DFT results

At the r2SCAN+rVV10 level, a (001)-oriented tetragonal β-bismuth trioxide surface (thickness t = 8.3 Å) shows an E$_{vac}$ − E$_{CBM}$ of 4.4 eV.

At the HSE06@PBE level, the (010) surface of AlNbO4 in Cmmm (9.7 Å film) shows a calculated E$_{g}$^dir of 3.494 eV.

According to PBE+D3(BJ), a (110)-oriented zincblende gallium(III) phosphide surface (thickness t = 15.4 Å) has an E$_{vac}$ − E$_{CBM}$ of 4.2 eV. Measurements on it find an electron affinity of 3.74 eV ((110) face, photoemission ionisation energy less the band gap).

According to DFT-r2SCAN, a (110)-oriented SnSiO$_{4}$ surface in C222$_{1}$ (thickness t = 15.3 Å) has an E$_{vac}$ − E$_{CBM}$ of 5.4 eV.

At the PBE+D3(BJ) level, Al2InGa2P3As2 in Cm shows a calculated bandgap of 1.1 eV.

At the DFT-PBEsol level, a (11$\bar{2}$0)-oriented HfWN$_{2}$ surface in P$\bar{6}$m2 (thickness t = 7.3 Å) shows a surface energy γ of 2.7 J/m2.

At the DFT (LDA) level, sulfur on the arsenic site in Si$_{3}$As$_{4}$ in P$\bar{4}$3m (1/16 substitution) shows a lattice parameter a of 5.233 Å, a mean dopant-site bond length (CN = 3) of 2.297 Å and a volume change per atom of -1.128 %.

According to DFT-PBE, a (110)-oriented cubic gallium(III) arsenide surface (thickness t = 4.1 Å) has a VBM depth below vacuum of 5.2 eV. In experiments on the (110) surface of GaAs (F-43m), the ionisation energy is 5.56 eV (single crystal, (110) face, cleaved surface, photoelectric yield).

At the DFT-PBE level, Ga$_{4}$Al$_{3}$PAs$_{6}$ in R3m (remark: doubtful: it includes the strain energy of another functional's geometry) shows a formation energy from the elements of -0.4 eV atom⁻¹.

According to PET-OMat-S (machine-learned potential), CrReO$_{4}$ in P$\bar{4}$3m has an average volume per atom of 15 A^3/atom. Measurements on CrReO4 (C2/m) find a volume of 10.23 Å³/atom (diffraction).

According to PBE+D3(BJ), a free-standing 2D crystal of lead tetrafluoride (PbF$_{4}$) in I4/mmm (3L) has an energy of cleavage of 0.3 J/m2.

At the r2SCAN+rVV10 level, 2H-WSSe in P6$_{3}$mc shows a calculated E$_{g}$^dir of 1.774 eV. Experimentally, WSSe (alloy, P63/mmc) has an optical gap of 1.77 eV (1 layer, micro-photoluminescence peak).

At the PET-MAD-S 1.6+D3(BJ) (machine-learned potential) level, a free-standing 2D crystal of Td-tantalum iridium telluride (1L nanosheet) shows a formation energy from the elements of -0.3 eV atom⁻¹.

At the DFT-r2SCAN level, tellurium on the selenium site in a sheet of gallium(II) selenide (GaSe) (1/18 substitution) (remark: doubtful) shows a substitution energy E$_{sub}$ of 0.6 eV.

According to PET-OMAD-S (machine-learned potential), a neutral selenium-on-sulfur antisite defect in TaMoS$_{2}$Se$_{2}$ in P$\bar{6}$m2 (24-atom cell, μ$_{i}$ = μ$_{i}$(pure element)) (remark: doubtful: it includes the strain energy of another functional's geometry) has an E$_{f}$ of 0.5 eV.

At the DFT-PBE level, a (110) thin film of titania (TiO$_{2}$) (ca. 10 Å thick, outermost oxygen exchanged for selenium) shows a mean nearest-neighbor separation of 1.998 Å, a geometric thickness (center to center of the outermost atoms) of 10.86 Å and a nearest-neighbour distance from a substitution site to the rest of the slab of 2.555 Å.

At the DFT-PBEsol level, a (001)-oriented Sc$_{3}$Ga$_{2}$N$_{5}$ surface in C2/m (thickness t = 9.8 Å) shows a mean nearest-neighbor separation of 2.023 Å, a slab thickness d between the centres of the outermost atoms of 8.853 Å and a minimum interatomic distance of 1.923 Å.

According to rev-vdW-DF2, the (111) surface of L12 TiPt3 in Pm-3m (13.5 Å film) has a calculated bandgap of 0.0 eV.

At the DFT-PBE level, tin on the arsenic site (next to 4 Ga) in Ga$_{2}$AlPAs$_{2}$ in P3m1 (1/8 substitution) shows a substitution energy E$_{sub}$ of 1.6 eV.

At the rev-vdW-DF2 level, Hf2TiS3Se3 in Cm (remark: doubtful: the gap is so narrow that the bands may be crossed or inverted) shows a calculated bandgap of 0.1 eV.

According to DFT-PBE, Ag2GaAlO4 in P-3m1 (remark: without LO-TO splitting) has a highest Γ-point phonon frequency of 696 1/cm.

According to DFT-PBE, rocksalt potassium chloride has a lattice parameter a of 6.382 Å. Experiment gives KCl (Fm-3m) a = 6.29 Å (300 K).

At the PET-MAD-S 1.6 (machine-learned potential) level, KCuS2 in Cmcm (remark: without LO-TO splitting) shows a highest Γ-point phonon frequency of 397 1/cm.

According to DFT-PBEsol, Nb₃MoCN₂(100) surface in #107 (8.7 Å film) has a calculated bandgap of 0.0 eV.

At the MACE-MPA-0 (machine-learned potential) level, MgNiO$_{2}$ in R$\bar{3}$m shows an average volume per atom of 10 A^3/atom.

At the HSE06@PBE level, a free-standing 2D crystal of CdI2-type hafnium disulphide (2L) shows a calculated bandgap of 2.2 eV. In experiments on bulk HfS2 (P-3m1), the band gap is 1.96 eV (indirect).

According to DFT-PBEsol, a (010)-oriented Mg$_{2}$Cu surface in Fddd (thickness t = 4.5 Å) has a surface energy γ of 1.1 J/m2.

At the DFT-PBEsol level, MoRu$_{3}$Si$_{4}$ in P$\bar{6}$m2 shows a DOS within ~0.4 eV of E$_{F}$ of 0.526 states/eV per atom and an energy relative to the composition-weighted average of RuSi and MoSi in their P$\bar{6}$m2 forms of -16.46 meV per atom.

According to r2SCAN+rVV10, a (10$\bar{1}$0)-oriented hcp nickel surface in P6$_{3}$/mmc (thickness t = 6.4 Å) has a WF of 4.9 eV. Experimentally, Ni (Fm-3m) has a work function of 5.03 eV (Richardson plot, bulk metal, thermionic emission).

According to DFT (LDA), WAs in I4$_{1}$md has a lattice parameter a of 3.327 Å, a unit-cell parameter c of 11.40 Å, a density ρ of 13.62 g/cc, a mean nearest-neighbor separation of 2.532 Å and a minimum interatomic distance of 2.532 Å.

According to PET-OMat-S (machine-learned potential), the (001) face of palladium ditelluride (PdTe$_{2}$) in Pa$\bar{3}$ (thickness t = 16.7 Å) has a surface energy γ of 0.2 J/m2.

According to DFT-PBEsol, ilmenite-type LN has a hole effective mass (harmonic mean over directions) of 1.798 m0.